Calculated properties

Compound	Space group	Case	Method	Remark	Result	lab value
ordered Rb0.5K0.5Pt2	F-43m	-	r2SCAN+rVV10	-	formation energy -0.17 eV/atom	-
CsPt2Au	C2/m	-	r2SCAN meta-GGA	-	net magnetic moment 0.00 μB/atom	-
ScOF	Pca21	-	r2SCAN meta-GGA	-	theoretical band gap 5.01 eV	-
Σ5(310) Cu boundary containing Ca solute	-	-	DFT (PBE)	-	boundary energy -0.629 J/m²; segregation energy -1.95 eV per solute; segregation energy of the least bound solute -1.95 eV; boundary expansion 1.39 Å	-
Ba2BiSbO6	R-3	-	r2SCAN meta-GGA	-	electronic permittivity by r2SCAN 4.90	-
KPbBiF6	P-6	-	r2SCAN meta-GGA	-	theoretical band gap 5.00 eV	-
aluminum-doped 4H-SiC with a doping concentration of 10^19.85 cm⁻³, grown at 2000 °C and anion share 1	-	-	HSE06 with charged-cell correction	-	acceptor level 0.213 eV	-
Ti3Al2N2	R-3m	-	r2SCAN+rVV10	-	density 4.24 g/cm³; cohesive energy 5.85 eV/atom; states at Fermi level 0.565 per eV per atom	-
cubic double perovskite Pb2ScNbO6	-	-	r2SCAN meta-GGA	-	formation energy -2.50 eV/atom	-
Ca–Si(110) contact with 2 ML of ZnSe inserted at the interface	-	-	our DFT code (LDA)	-	electron barrier 0.799 eV; log10 of the density of mid-gap states 13.54 per eV and cm²; work of separation 1.05 J/m²	-
Cl/NC-functionalized Si(111) (Cl:NC = 2:1, ε = +2%)	-	-	DFT (PBEsol)	-	grafting energy -0.528 eV per site	-
ScZrF7	P42nm	-	DFT (PBEsol)	-	formation energy -3.82 eV/atom	-
CsLuO2	P21/m	-	r2SCAN+rVV10	-	volume 19.6 Å³/atom	-
Pd(100)|MgO|NiO|MgO	-	-	VASP (PBE+U)	-	work function 3.39 eV; ordering energy 77.9 meV; work of separation 0.684 J/m²	-
Li2Ba2Ta3O10	I4/mmm	no spin	r2SCAN meta-GGA	-	theoretical band gap 0.00 eV	-
HgCd2Br6	R-3m	-	r2SCAN+rVV10	-	net magnetic moment 0.00 μB/atom	-
NbN-gated GaN with a 12-monolayer nitride barrier (layer sequence 9×Al, 1×In, 2×Al) and In in channel monolayer 3 at strain ε = −2%	-	-	DFT (PBEsol)	planes in order from the GaN	sheet density 13.2 10¹²/cm²; least buckling of a nitride plane 0.59 Å; depth of the electron gas 5.77 Å; subband splitting 1.12 eV	-
layered LiCoO2	R-3m	-	r2SCAN meta-GGA	-	shear modulus 102 GPa; Young's modulus 254 GPa	shear modulus = 80 GPa (pulse-echo ultrasound), Young's modulus = 198 GPa (pulse-echo ultrasound)
MoTeO6	R-3	-	r2SCAN+rVV10	-	volume 11.8 Å³/atom	-
LaZrGe	I4/mmm	(001) slab	RPBE	-	adsorption energy of whole NH3 in RPBE -0.49 eV	-
Rh6InGe4	P-6m2	-	DFT (PBE)	-	density 9.89 g/cm³; energy above competing phases 21 meV/atom; cohesive energy 5.16 eV/atom; states at Fermi level 0.44 per eV per atom	-
tetragonal BaNi2As2	I4/mmm	(103) surface, no spin	r2SCAN+rVV10	-	surface energy 0.78 J/m2	-
Si, doped with 10^20 cm⁻³ B, grown at 1200 °C	-	-	our DFT code (r2SCAN)	-	log10 of the holes per cm³ 20.00; acceptor level 0.0274 eV; log10 of the solubility per cm³ 20.15; supersaturation -0.0717 eV	-
Bi2ThO4Se	P4/mmm	-	r2SCAN+D4	-	formation energy -2.24 eV/atom	-
Pt on Ir(111) at 10000 Pa and 170 °C	-	-	VASP (RPBE)	-	lowest exchange energy with the second layer 0.46 eV; barrier of O + H 1.02 eV; barrier of OH + H 0.60 eV; log10 of the cleaning time in seconds -1.18	-
BaSc2Ga2	I4/mmm	(001) surface	DFT (PBE)	-	surface energy 0.66 J/m2	-
LaRh3Si2	Imma	-	r2SCAN+rVV10	-	density 8.56 g/cm³; energy above competing phases -58 meV/atom; cohesive energy 6.34 eV/atom; states at Fermi level 0.16 per eV per atom	-
MoSe2 grown in a hydrogen ambient (10^−3.5 bar, 1100 °C, anion share 0.3) with Nb at a doping level of 10^20.7 cm⁻³ and given a post-growth anneal at 425 °C	-	-	VASP (PBEsol)	-	log10 of the holes per cm³ 20.70; acceptor level 0.0840 eV; log10 of the solubility per cm³ 21.13; supersaturation -0.308 eV	-
Li2PdCl6	P-31m	-	HSE06 hybrid DFT	-	theoretical band gap 2.81 eV	-
V4RuRh2Pt	Pm	-	r2SCAN meta-GGA	-	volume 13.6 Å³/atom	-
perovskite BaZrS3	-	-	r2SCAN+rVV10	-	volume 24.9 Å³/atom	-
LaAc3	Pm-3m	(110) slab	DFT (PBE)	-	work function 2.90 eV	-